Computed values

With r²SCAN, we obtain for ZrTiN2 in C2/m (-4.5% uniaxial strain along [001]) an atomic volume of 10.6 A^3/atom.
Calculations on a 2D sheet of WSeTe with WC (remark: doubtful) yield an ionization potential of 5.33 eV.
Calculations on L12 PtNi3 in Pm-3m, cubic (at p = 6 GPa) with PBEsol yield a N(E) within ~0.2 eV of E_F of 1.618 states/eV per atom, an average v_F of 2.568 10⁵ m/s, a spin polarization P close to the Fermi level of -64.54 % and a largest local magnetic moment (spin contribution) of 0.742 μ_B.
Calculations on ordered Ta0.5Nb0.5Te4 in P422, tetragonal with PBEsol yield a bulk modulus B of 39 GPa.
Calculations on CoAgAl in P3m1, trigonal (same cell size and shape as CoCuAl) with WC yield a magnetic moment of 0.22 μ_B/atom.
Calculations on Zr3CN2 in Immm, orthorhombic with LAK yield a N(E) within ~0.2 eV of E_F of 0.274 states/eV per atom.
With optB88-vdW, we obtain for MoP (molybdenum phosphide) in P-6m2, hexagonal (uniaxial [0001] strain of -0.8%) an atomic volume of 14.8 A^3/atom. In experiments on unstrained MoP (P-6m2), the volume is 14.35 Å³/atom (diffraction).
With SCAN, we obtain for YScAlN3 in Imm2, orthorhombic (remark: doubtful) an electron effective mass m* of 0.33 m0.